Simulation summary

We ran revTPSS on Mn2Pd12BiSb (manganese palladium bismuth antimonide) (I4/mmm) (ferromagnetic (101) sheets with alternating magnetization) and found that its magnetic moment per atom is 0.00 Bohr magnetons per atom.
We ran r²SCAN on YbMn2Ge2 (ytterbium manganese germanide) (I4/mmm) ((001) plane strained biaxially by +1.6%, remaining dimensions unchanged) (remark: not the ground state; 4f moments left out) and found that its magnetic moment per atom is 1.55 Bohr magnetons per atom.
We ran PBEsol on CrV2MoO6 (chromium vanadium molybdenum oxide) (R3) and found that its magnetic moment per atom is 0.07 Bohr magnetons per atom.
We ran HSE12s on PuIr3B2 (plutonium iridium boride) (P6/mmm) (+2.4% biaxial strain parallel to (0001)) and found that its magnetic moment per atom is 0.93 Bohr magnetons per atom.
We ran HISS on C4H12Br4FeP (F-43m) (at 1.5 GPa) and found that its magnetic moment per atom is 0.23 Bohr magnetons per atom.
We ran mBJ on wolframite-type iron(III) niobate (+1% biaxial strain parallel to (001)) and found that its magnetic moment per atom is 0.83 Bohr magnetons per atom.
We ran HSEsol on CaSc2FeO6 (calcium scandium iron oxide) (R-3) and found that its magnetic moment per atom is 0.20 Bohr magnetons per atom.
We ran PBEsol on Gd2Si2O7 (gadolinium pyrosilicate) (C2/m) and found that its magnetic moment per atom is 1.27 Bohr magnetons per atom.
When Fe2Mn intermetallic (C2/m) is calculated with PBEsol, the magnetic moment per atom is 0.00 Bohr magnetons per atom.
When inverse Heusler CoFe2Ge is calculated with r²SCAN, the magnetic moment per atom is 1.47 Bohr magnetons per atom. In the lab, it shows a saturation moment per atom of 1.35 μB (polycrystal, 5 K, SQUID magnetometry at 5 T).
We ran PBEsol on Ba7FeBi2O2 (barium iron bismuth oxide) (I4/mmm) (remark: doubtful) and found that its magnetic moment per atom is 0.10 Bohr magnetons per atom.
When Fe2CoPt3Ni2 intermetallic (R3m) is calculated with r²SCAN, the magnetic moment per atom is 1.27 Bohr magnetons per atom.
We ran PBEsol+SOC on ordered MnIr2Ga0.5Al0.5 (P4/mmm) and found that its magnetic moment per atom is 1.00 Bohr magnetons per atom.
When HoPo (holmium polonide) (I4/mmm) ((001) plane strained biaxially by +3%, remaining dimensions unchanged) is calculated with HSE03 (remark: doubtful: the cells may be in different spin or electronic states, so their differences needn't come from the stated change), the magnetic moment per atom is 0.00 Bohr magnetons per atom.
When RuCoPbO6 (ruthenium cobalt lead oxide) (P312) is calculated with HSE06, the magnetic moment per atom is 0.14 Bohr magnetons per atom.
When MnPd4Ag intermetallic (P-1) (in the MnPd4Cu lattice) is calculated with HSE12s, the magnetic moment per atom is 0.00 Bohr magnetons per atom.